DFT results

Task: estimate the r2SCAN result for 8H-silicon carbide (-1.5% uniaxial strain along [0001]) (remark: without LO-TO splitting).
Answer: highest zone-center phonon 988 cm-1
Measurements on unstrained SiC (3-layer polytype, F-43m) find a highest zone-centre phonon of 795 cm⁻¹ (Raman).

Q: What does PBEsol give for Zr2TiPtSi4 (space group Pm) (remark: without LO-TO splitting)?
A: The highest zone-center phonon is 437 cm-1.

Task: estimate the rVV10 result for Nb4C2SeSTe2 (space group Cm) (remark: without LO-TO splitting).
Answer: highest zone-center phonon 563 cm-1

Task: estimate the HSE06 result for RhCuTe4 (space group P2/m) (at 4 GPa) (remark: without LO-TO splitting).
Answer: highest zone-center phonon 238 cm-1

Q: What does PET-MAD-S 1.6 (machine-learned potential) give for Pb4MgS5 (space group R-3m) (remark: without LO-TO splitting)?
A: The highest zone-center phonon is 303 cm-1.

Q: What does MACE-MPA-0 (machine-learned potential) give for Ti2TaGe2Si4 (space group C222) (remark: without LO-TO splitting)?
A: The highest zone-center phonon is 362 cm-1.

Q: What does SevenNet-l3i5 (machine-learned potential) give for Cs2AgI (space group P4/mmm) (remark: without LO-TO splitting)?
A: The highest zone-center phonon is 72 cm-1.

Task: estimate the PBEsol result for CaCu2SiO4 (space group I-42m) (remark: without LO-TO splitting).
Answer: highest zone-center phonon 857 cm-1

Task: estimate the PBEsol result for Mg3SnS4 (space group P4/mmm) (+1.8% shear strain between [100] and [001]) (remark: without LO-TO splitting).
Answer: highest zone-center phonon 304 cm-1

Task: estimate the r2SCAN result for Sr2AgO2Br (space group R-3m) (remark: without LO-TO splitting).
Answer: highest zone-center phonon 537 cm-1

Task: estimate the HSE06 result for Ge5Si3 (space group Amm2) (remark: without LO-TO splitting).
Answer: highest zone-center phonon 473 cm-1

Task: estimate the r2SCAN result for MnP-type WP (space group Pnma) (+4.5% biaxial strain in the (001) plane, other dimensions held) (remark: without LO-TO splitting).
Answer: highest zone-center phonon 380 cm-1